[PET-MAD-S 1.6 (machine-learned potential)] orthorhombic Cu₂GeSe₃: volume = 21.6 Å³ per atom; vs observed: Cu2GeSe3 (Cc): volume 21.48 Å³/atom (293 K, diffraction)
[HISS] LuScIn₄S₈ (space group C2/m): volume = 23.6 Å³ per atom
[r²SCAN+D4] Ba₂SeH₂ (space group P3̄m1), at 2 GPa: volume = 25.7 Å³ per atom
[LDA] SbAsP₂ (space group Cm) (remark: doubtful: it relaxed to a cell whose proportions differ from the given one's by over 8%): volume = 22.4 Å³ per atom
[PET-MAD-S 1.6 (machine-learned potential)] anti-CdI2-type Ti₂O: volume = 12.2 Å³ per atom
[PET-OMAD-S (machine-learned potential)] B4AsP3 (space group P-43m): volume = 12.0 Å³ per atom
[PBEsol] Ti₄SiC₂As (space group P6̄m2): volume = 12.8 Å³ per atom
[HSE03] Al₅N₂P₂As (space group R3m): volume = 16.5 Å³ per atom
[MS1] InGaAl₂N₄ (space group Pmm2): volume = 11.9 Å³ per atom
[PBEsol] SrLaPt2P2 (space group P-3m1): volume = 21.0 Å³ per atom
[LDA] RbCdSbF₆ (space group P312): volume = 18.9 Å³ per atom
[r2SCAN] MgHfSe₃ (space group R3̄): volume = 24.0 Å³ per atom